DFT results

Task: estimate the PET-OMAD-S (machine-learned potential) result for orthorhombic ordered Ta$_{0.5}$Nb$_{0.5}$W$_6$ in Cmmm.
Answer: shear modulus (VRH average) 106.5 GPa, aggregate Young's modulus Y (VRH) 282.7 GPa, maximum phonon frequency at Γ (simulation cell) 259.2 cm-1, E$_{mix}$ (ref. NbW$_6$ and TaW$_6$, both Fmmm) -0.140 meV/atom, ν$_{VRH}$ 0.327 and polycrystalline longitudinal elastic wave velocity v$_l$ 4.741 km s⁻¹

Task: estimate the vdW-DF-cx result for Zn substituting for Au (8-fold site) in Ni3Au3Sn2 in R-3m (16.7% Zn).
Answer: electronic density of states near the Fermi level (within about 0.4 eV) 0.471 states/eV per atom

As measured, WS2 (R3m) has an optical gap of 2.07 eV (3R).
Task: estimate the PBE0 result for 3R-WS$_2$ in R3m.
Answer: calculated E$_g$ 2.06 eV

Q: What does r2SCAN give for the (11-20) surface of MgZn2Se3 in P3m1 (6.1 Å film)?
A: The electron affinity (EA) is 3.32 eV.

Task: estimate the PBE0@PBE result for orthorhombic SrF$_2$(001) (thickness t = 11.1 Å).
Answer: calculated E$_g$ 8.82 eV

Task: estimate the revPBE result for hexagonal ordered Hf$_{0.5}$Zr$_{0.5}$N(11$\bar{2}$0) in P$\bar{6}$m2 (thickness t = 4.7 Å) (remark: doubtful: it includes the strain energy of another functional's geometry).
Answer: surface energy γ 2.50 J/m2

Task: estimate the PBE result for the (11-20) surface of InAu2BiSb2 in R3m (4.6 Å film).
Answer: electron affinity (EA) 4.01 eV

Task: estimate the SevenNet-l3i5+D3(BJ) (machine-learned potential) result for monoclinic InScTe$_3$ in Cm.
Answer: mean atomic volume 29.4 Å³ per atom

Task: estimate the PBE result for the (10-10) surface of Ge3Sn in P-3m1 (7.2 Å film, hydrogen-capped).
Answer: electron affinity (EA) 3.78 eV

Task: estimate the EAM (force field) result for Cu3Au-type AuAg$_3$(111) (thickness t = 7.0 Å).
Answer: surface energy γ 0.94 J/m2

Task: estimate the PET-MAD-S 1.6+D3(BJ) (machine-learned potential) result for monoclinic ordered Hf$_{0.75}$Ti$_{0.25}$Se$_2$ in C2/m.
Answer: lowest Γ-point phonon frequency excluding acoustic modes (imaginary reported as negative) 47.10 cm-1

Q: What does PBE give for Zr$_\text{Nb}$ in A15 Nb$_3$Ge (1 out of 24) (remark: doubtful: the average over energy may be far from the value at the Fermi level itself, and can even change the other way)?
A: The electronic density of states near the Fermi level (within about 0.4 eV) is 1.065 states/eV per atom.

Q: What does PBE give for Ga$_\text{i}^{×}$ in trigonal Ga$_2$CO in P3m1 (supercell of 36 atoms)?
A: The largest displacement of a host atom is 1.184 Å.

Q: What does PBE give for a neutral N vacancy (site 2 of 4) in InAl3N4 in P3m1 (32-atom cell)?
A: The average outward displacement of the defect's nearest neighbors is 0.061 Å and the largest displacement of a host atom is 0.249 Å.

Q: What does rev-vdW-DF2 give for I substituting for Te (next to 3 Nb) in NbWTe4 in P-6m2 (1 in 16)?
A: The substitution energy E$_{sub}$ is -0.78 eV.

Task: estimate the GFN1-xTB (tight binding) result for V$_\text{Ge}^{×}$ in orthorhombic Si$_2$CGe in Pmm2 (supercell of 32 atoms).
Answer: electronic density of states near the Fermi level (within about 0.4 eV) 0.243 states/eV per atom

Task: estimate the PBEsol result for rhombohedral K$_4$ZnP$_2$(11$\bar{2}$0) in R$\bar{3}$m (thickness t = 11.2 Å).
Answer: electron affinity (EA) 2.10 eV

In experiments on KCrS2 (R-3m), the volume is 19.99 Å³/atom (diffraction).
Q: What does PBEsol give for rhombohedral KCrS$_2$ in R$\bar{3}$m?
A: The mean atomic volume is 19.6 Å³ per atom.

Task: estimate the PBEsol+D3 result for rhombohedral LaGaO$_3$(11$\bar{2}$0) (thickness t = 5.5 Å) (remark: doubtful: it includes the strain energy of another functional's geometry).
Answer: surface energy γ 1.42 J/m2

Q: What does PBEsol give for the (11-20) surface of CuInO2 in P3m1 (6.9 Å film)?
A: The surface energy γ is 0.65 J/m2.

Q: What does PET-OMAD-S (machine-learned potential) give for C$_\text{i}^{×}$ in tetragonal BaPtSi$_3$ in I4mm (25-atom host supercell, chemical potentials taken from the elemental phases)?
A: The defect formation energy is 1.41 eV.

Q: What does LDA give for monoclinic TiSn$_3$S$_4$Te$_2$Se$_2$ in Cm?
A: The enthalpy of formation is -0.52 eV per atom.

Task: estimate the r²SCAN+D3(BJ) result for monoclinic ordered In$_{0.75}$Ga$_{0.25}$Te in Pm.
Answer: mean atomic volume 34.5 Å³ per atom

Q: What does r2SCAN give for orthorhombic ordered W$_{0.5}$Mo$_{0.5}$(010) in Imma (thickness t = 4.4 Å)?
A: The surface energy γ is 3.15 J/m2.

Task: estimate the HSE06 result for monoclinic TiSiN$_2$O in Cm.
Answer: calculated E$_g$ 3.44 eV

Q: What does PBE+D3 give for a sheet of As2Te3 in C2/m (1 layer)?
A: The ionisation energy is 4.70 eV.

Task: estimate the PBEsol result for N$_\text{i}^{×}$ in rhombohedral PtTe in R$\bar{3}$m (supercell of 28 atoms).
Answer: electronic density of states near the Fermi level (within about 0.4 eV) 0.449 states/eV per atom

Task: estimate the PBE+D3(BJ) result for Te$_\text{As}$ in tetragonal MgCuAs in P4/nmm (1 out of 8) (remark: doubtful: it includes the strain energy of another functional's geometry).
Answer: substitution energy E$_{sub}$ 0.93 eV

Q: What does EAM (force field) give for hexagonal Mg$_5$Pb in P$\bar{6}$2m?
A: The mean atomic volume is 23.6 Å³ per atom.

Task: estimate the PBEsol result for the (0001) surface of alpha-Ti in P63/mmc (13.8 Å film).
Answer: electronic density of states near the Fermi level (within about 0.2 eV) 1.456 states/eV per atom

Task: estimate the PBE result for a slab cut parallel to the (100) plane of ordered Ta$_{0.8}$Nb$_{0.2}$C (approx. thickness: 9 Å, orientation: {211} (parent cubic basis), substitution: Hf for outermost Ta).
Answer: electronic density of states near the Fermi level (within about 0.2 eV) 0.413 states/eV per atom

Q: What does PBEsol give for hexagonal ScZn$_3$ in P6$_3$/mmc?
A: The electronic density of states near the Fermi level (within about 0.2 eV) is 0.470 states/eV per atom.